Simulation summary

| compound | space group | case | method | remark | calculated bandgap energy [eV] | experiment |
|---|---|---|---|---|---|---|
| orthorhombic FrPdH | Cmcm | - | optB88-vdW | - | 0.96 | - |
| hexagonal Cu2AlGaO4 | P-6m2 | superlattice, 2/2 stacking | HSE06 | - | 2.79 | CuAl0.5Ga0.5O2 (alloy, R-3m): band gap 2.84 eV (optical absorption) |
| trigonal Nb4TiMo | P-3m1 | - | PBEsol | - | 0.00 | - |
| tetragonal Sr5Se4Te | I4/m | - | BEEF-vdW | - | 2.31 | - |
| monoclinic MgZn2Se2Te | Cm | - | r²SCAN0 | - | 3.38 | - |
| monoclinic SbTeSe | C2/m | - | PBEsol+D3(BJ) | doubtful: the gap is so narrow that the bands may be crossed or inverted | 0.02 | - |
| cubic Sn3InO | Pm-3m | biaxially strained by -1% in the (001) plane | HSE06 | - | 0.00 | - |
| AsSe | R-3m | - | HSE06 | - | 0.00 | AsSe (amorphous): optical gap 1.55 eV (298 K, photon energy where absorption coefficient is about 8 cm-1, optical transmission) |
| cubic Cu6InSn | Fm-3m | - | HSE06 | - | 0.00 | - |
| rhombohedral Pb3Sn2S2Se3 | R3m | biaxially strained by -1% in the (11-20) plane | HISS+SOC | - | 0.42 | - |
| TaTiW8 | P-1 | - | LDA (VWN) | - | 0.00 | - |
| trigonal Zn6S3SeTe2 | P3m1 | - | HSE06 | - | 1.19 | - |